Simulation summary

formula	symmetry	experimental value	method	volume [Å³ per atom]
PtSbAs	Pnma, No. 62	-	r2SCAN	22.1
Rh4AgIn5 intermetallic	P4/m, No. 83	-	r²SCAN+rVV10	16.9
Mg2SnSiP4	I-4, No. 82	-	r²SCAN+rVV10	22.7
Zn(OH)F	Pnma, No. 62	volume 9.38 Å³/atom (diffraction)	r2SCAN	9.3
RaHfN2	Cmce	-	r²SCAN+rVV10	20.8
NaScPd2 intermetallic	Fm-3m, No. 225	-	r2SCAN	17.4
thortveitite-type Mn2P2O7	C2/m, No. 12	volume 11.45 Å³/atom (diffraction)	r²SCAN+U	11.5
TlGa9(OH)10F20	P-1, No. 2	-	r2SCAN	9.4